| Formula | Symmetry | Case | experiment | Method | Remark | Result |
|---|---|---|---|---|---|---|
| ordered ZnS0.25Se0.75 | Cc | - | - | r2SCAN | - | energy difference ΔE with respect to the Cm arrangement having 42% dissimilar-atom pairs -0.018 meV atom⁻¹ |
| fcc gold | - | - | shear modulus 27 GPa (polycrystal, pure, annealed), Young's modulus 77 GPa (298 K, commercial purity), C11 192.44 GPa (single crystal, 296.5 K), C12 163.1 GPa (single crystal, 300 K, adiabatic) | vdW-DF2 | - | DOS within ~0.2 eV of E_F 0.301 states/eV per atom; mean carrier speed at the Fermi energy 13.52 10⁵ m/s; Voigt–Reuss–Hill shear modulus 16.58 GPa; Hill-averaged Young's modulus 47.28 GPa; elastic stiffness c11 117.2 GPa; elastic stiffness c12 99.86 GPa |
| barium aluminum niobate | P4/mmm | - | - | PW91 | doubtful: the gap is so narrow that the bands may be inverted | directional harmonic mean hole mass ⟨1/m_h*⟩⁻¹ 1.354 m₀ |
| Ta2O5 | Cmmm | - | Ta2O5 (Amm2): band gap 4.0 eV (powder, diffuse reflectance) | HSE06 | - | calculated direct band gap 4.165 eV |
| PbZnSSe | P3m1 | at p = 2 GPa | - | PBE | - | V/N 27.7 Å³/atom |
| Hg3BN3 | P4/mmm | - | - | r2SCAN | - | V/N 14.4 Å³/atom |
| SnSi7C5Ge3 | Pm | - | - | PBEsol | - | cell parameter a 6.130 angstrom; lattice parameter b 3.170 angstrom; c lattice constant 11.45 angstrom; ρ_calc 4.518 g/cc; mean nearest-neighbor separation 2.014 angstrom; interaxial angle β in the conventional cell 101.5 deg |
| LiInHf2O6 | R3 | +2% strain along the [0001] axis, no transverse cell relaxation | - | PBEsol | - | calculated direct band gap 4.032 eV |
| Ga3PAsSb | Imm2 | - | - | WC | - | formation energy -0.23 eV per atom |
| ordered Cd0.5Hg0.5ClBr | P2_1/m | P21/m chemical order, 67% hetero-pairs | - | PBE+D3(BJ) | - | formation energy -0.92 eV per atom |
| Ti4MoN5 | P-6m2 | at the lattice parameters of W4MoN5 | - | LDA | - | DOS within ~0.2 eV of E_F 0.782 states/eV per atom |
| Ti3Rh5 | Pbam | - | - | LDA | - | DOS within ~0.4 eV of E_F 0.523 states/eV per atom |